{"compound": "ZnCdC4N4S4", "space_group": "I-4, #82", "system": "+1.2% [001] uniaxial strain", "method": "HSE06@PBE", "calculated electronic band gap [eV]": 4.80}
{"compound": "Zn9ScLu2", "space_group": "P-3m1, #164", "method": "RPBE", "heat of formation [eV atom⁻¹]": -0.21}
{"compound": "CaCl2-type CaBr2", "space_group": "Pnnm", "method": "r²SCAN", "volume [A^3/atom]": 33.1, "measured": "volume = 32.74 Å³/atom (diffraction)"}
{"compound": "RuTaN2", "space_group": "P-6m2, #187", "method": "GGA-PBEsol", "minimum optical phonon frequency ω_min at the Γ point (imaginary modes negative) [cm^-1]": -173.2}
{"compound": "hexagonal MgCsCl3", "space_group": "P63/mmc, #194", "system": "(0001) plane strained biaxially by -3.6%", "method": "revPBE", "calculated smallest direct gap [eV]": 5.554, "measured": "unstrained MgCsCl3 (P63/mmc): band gap = 8.5 eV"}
{"compound": "AlMg", "space_group": "P4/mmm, #123", "method": "GGA-PBEsol", "minimum optical phonon frequency ω_min at the Γ point (imaginary modes negative) [cm^-1]": 204.3}
{"compound": "Na4B2O5", "space_group": "C2/c", "system": "+2% biaxial strain in the (100) plane, other dimensions held", "method": "GGA-PBE", "remark": "without LO-TO splitting", "highest-frequency Γ mode without LO–TO splitting [cm^-1]": 1314}
{"compound": "CdPTe3", "space_group": "C2/m, #12", "system": "(001) plane strained biaxially by +1.2%", "method": "PBE+D3(BJ)", "volume [A^3/atom]": 30.3}
{"compound": "Nb4TaZrN6", "space_group": "P3m1, #156", "method": "PET-OMAD-S (machine-learned potential)", "volume [A^3/atom]": 10.7}
{"compound": "TaNb2C3", "space_group": "P-6m2", "system": "on the lattice of TaNb2N3", "method": "GGA-PBE", "calculated electronic band gap [eV]": 0.00}
{"compound": "Mo4Cr2NbHf", "space_group": "P4/mmm, #123", "method": "GGA-PBEsol", "heat of formation [eV atom⁻¹]": 0.06}
{"compound": "MgMn", "space_group": "Pm-3m, #221", "method": "WC", "remark": "not the ground state", "net magnetic moment μ [μB per atom]": 1.61}